DFT results

With DFT (PBE), we obtain for a sheet of InGaSSe (+1.5% biaxial strain in its plane) (remark: doubtful) an electron affinity (EA) of 4.89 eV.

With DFT-LDA, we obtain for rhombohedral Al1 Cd1 In1 O4 (space group R3m, no. 160) (-0.75% (0001) biaxial strain) an average electron effective mass of 0.23 m_e.

Calculations on LaAgO2 (space group P-6m2) with PBEsol+D3 yield a DOS at EF of 0.074 states/eV per atom.

Calculations on monoclinic Ge1 Pt1 Ru1 Si1 (space group P21, no. 4) ((010) biaxial strain, ε∥ = +3%, ε⊥ = 0) with DFT (PBE) yield a strain energy per atom of 30.09 meV per atom and an average in-plane stress (tensile positive) of 10.42 GPa.

Calculations on cubic O4 Si1 Zr1 (space group F-43m, no. 216) (in the GeSiO4 lattice) with DFT (PBEsol) (remark: without LO-TO splitting) yield an ω_max(Γ) of 1402 cm-1. When unstrained O4 Si1 Zr1 (zircon, tetragonal, I41/amd) is measured, the highest zone-centre phonon is 1008 cm⁻¹ (Raman spectroscopy).

With DFT (PBEsol), we obtain for cubic N1 Ta1 (space group Fm-3m, no. 225) (in the ZrN lattice) a mean density of states in a window of roughly ±0.2 eV centred on EF of 0.459 states/eV per atom and an average Fermi velocity of 8.787 10⁵ m/s.

With PET-OMat-S (machine-learned potential), we obtain for hexagonal N3 Si1 Ti4 (space group P63/mmc, no. 194) a lowest zone-center optical phonon frequency (negative if imaginary) of 72.05 cm-1.

Calculations on tetragonal Pd6 Sc1 Ta1 (space group P4/mmm, no. 123) (-1.5% uniaxial strain parallel to [110]) with DFT (PBEsol) (remark: doubtful) yield a mean density of states in a window of roughly ±0.2 eV centred on EF of 0.227 states/eV per atom.

Calculations on orthorhombic Na4 O9 P2 Ti1 (space group Cmme, no. 67) (+2.25% shear deformation between [010] and [100]) with DFT (PBEsol) yield a strain energy per atom of 0.151 meV per atom and a stress in shear of 0.268 GPa.

Calculations on rhombohedral Al1 Bi1 O6 Sc2 (space group R3, no. 146) with SevenNet-0 (machine-learned potential) yield a formation energy from the elements of -2.80 eV/atom.

With SevenNet-l3i5 (machine-learned potential), we obtain for orthorhombic Cl4 Co1 Li2 (space group Cmmm, no. 65) (+1% uniaxial strain parallel to [010]) a strain energy per atom of 0.153 meV per atom and a tension-positive uniaxial stress of 0.248 GPa.

With r2SCAN meta-GGA, we obtain for monoclinic Bi1 Ga2 N3 (space group Cm, no. 8) (in the InGa2N3 lattice) a calculated E_gap of 0.51 eV.

Calculations on orthorhombic Al1 Ga2 Sb3 (space group Imm2, no. 44) with DFT (PBEsol) yield a calculated E_gap of 0.45 eV.

With DFT-LDA, we obtain for KMnP2S7 (space group C2) a total magnetic moment per atom of 0.36 μB/atom.

Calculations on hexagonal ordered Ba0.5Sr0.5Au5 (space group P6/mmm, no. 191) (+1.6% uniaxial strain parallel to [0001]) with DFT (PBEsol) yield a mean density of states in a window of roughly ±0.4 eV centred on EF of 0.349 states/eV per atom.

Calculations on trigonal Al3 As1 P1 Sb1 (space group P3m1, no. 156) with r2SCAN meta-GGA yield an elastic Debye temperature θD of 391.9 K.

With DFT (PBE), we obtain for tetragonal Al5 Co1 Mo1 Ti1 (space group P4/mmm, no. 123) a crystallographic density Dx of 4.767 g/cm^3, an average distance from each atom to its closest neighbor of 2.649 Å, a lattice parameter a of 3.746 Å, a lattice parameter c of 8.384 Å and a mean Mo-site bond distance (CN = 12) of 2.791 Å.

With r2SCAN meta-GGA, we obtain for cubic N4 Sc3 Ti1 (space group Pm-3m, no. 221) (+1% uniaxial strain parallel to [111]) a strain energy per atom of 1.484 meV per atom and a tension-positive uniaxial stress of 4.399 GPa.

Calculations on NbOI2 (space group C2) (-3% uniaxial strain along [001]) with r²SCAN+rVV10 yield a lowest zone-center optical phonon frequency (negative if imaginary) of 52.99 cm-1.

With DFT (PBEsol), we obtain for rhombohedral Al4 Ga1 O12 Y3 (space group R3, no. 146) a crystallographic density Dx of 5.310 g/cm^3, an average distance from each atom to its closest neighbor of 1.934 Å, a lattice parameter a of 5.173 Å, a lattice parameter c of 25.77 Å and a mean Y-site bond distance (CN = 6) of 2.335 Å.

Calculations on a sheet of TaS2 (+1% biaxial strain in its plane) with DFT (PBE) yield a lowest zone-center optical phonon frequency (negative if imaginary) of 209.5 cm-1.

With DFT (PBEsol), we obtain for trigonal Au1 B1 Se2 (space group P3m1, no. 156) (-4.5% (0001) biaxial strain) a mean density of states in a window of roughly ±0.2 eV centred on EF of 0.207 states/eV per atom.

With HSE06@PBE, we obtain for Zn2SnGeO6 (space group R3) a calculated Eg^dir of 3.481 eV.

With PBE+D3(BJ), we obtain for monoclinic As1 In5 N1 P3 (space group Cc, no. 9) (Cc-type order, 47% pairs of dissimilar atoms) a volume of 24.0 A^3/atom.